Calculated properties

1. TiNb2TaO8 in Pm: DFT-PBE average volume per atom 11.7 Å³/atom
2. WMo2N3 in P-6m2, -2% biaxial strain in the (11-20) plane: DFT-r2SCAN average volume per atom 9.8 Å³/atom
3. VAl3O6 in R3, under biaxial strain of -1% in the (0001) plane: DFT-PBE average volume per atom 9.1 Å³/atom
4. In4Te2SeS in Pm: MACE-MPA-0+D3(BJ) (machine-learned potential) average volume per atom 31.7 Å³/atom
5. alpha-Li3AlH6, ε_[0001] = +2%, uniaxial: PBE+D3(BJ) average volume per atom 8.4 Å³/atom; vs observed: unstrained Li3AlH6 (R-3): volume = 8.94 Å³/atom (diffraction)
6. Sr3Ti2SnO9 in P4/mmm: MACE-MPA-0 (machine-learned potential) average volume per atom 12.8 Å³/atom
7. Sb2NAs in P-4m2: PW91 average volume per atom 25.1 Å³/atom
8. CuPt-ordered In0.5Ga0.5Sb in R3m: DFT-r2SCAN average volume per atom 32.1 Å³/atom
9. ordered Ta0.25Nb0.75S2 in C2/m, under 5 GPa pressure: DFT-PBEsol average volume per atom 17.7 Å³/atom
10. PtPdSi2 in Pmn21: DFT-PBE average volume per atom 15.2 Å³/atom
11. rocksalt MoC: AM05 average volume per atom 10.2 Å³/atom
12. Mn3SeTe2 in Imm2: SevenNet-0 (machine-learned potential) average volume per atom 30.1 Å³/atom
13. orthorhombic La2TiO5, under biaxial strain of -2% in the (010) plane: SevenNet-0 (machine-learned potential) average volume per atom 15.4 Å³/atom; vs observed: unstrained La2TiO5 (Pnma): volume = 15.47 Å³/atom (diffraction)
14. scheelite ThGeO4: r2SCAN+D3(BJ) average volume per atom 12.7 Å³/atom; vs observed: ThGeO4 (I41/amd): volume = 14.24 Å³/atom (diffraction)
15. ordered AlP0.5As0.5 in R3m: MACE-MPA-0+D3(BJ) (machine-learned potential) average volume per atom 21.4 Å³/atom
16. simple cubic Sb, under 4.5 GPa pressure: DFT (LDA) average volume per atom 26.6 Å³/atom; vs observed: Sb (Pm-3m) at ambient pressure: volume = 31.55 Å³/atom (diffraction)
17. LaBiAl2O6 in R32, under biaxial strain of -1.5% in the (0001) plane: DFT-PBE average volume per atom 10.9 Å³/atom
18. TaWS3Se in P3m1: DFT (LDA) average volume per atom 18.2 Å³/atom
19. Sn4SeSTe2 in P4/mmm: PET-OMat-S (machine-learned potential) average volume per atom 29.8 Å³/atom
20. rocksalt NbC: PET-OMAD-S (machine-learned potential) average volume per atom 11.0 Å³/atom; vs observed: volume = 11.16 Å³/atom (diffraction)
21. Sn3C in P3m1: vdW-DF-C09 average volume per atom 23.8 Å³/atom
22. ZrTiN in Cmmm: DFT-PBE average volume per atom 14.3 Å³/atom
23. AuIn4 in C2/m: PET-OMat-S (machine-learned potential) average volume per atom 26.2 Å³/atom
24. TiBiFe2O6 in R3: MACE-MPA-0 (machine-learned potential) average volume per atom 12.2 Å³/atom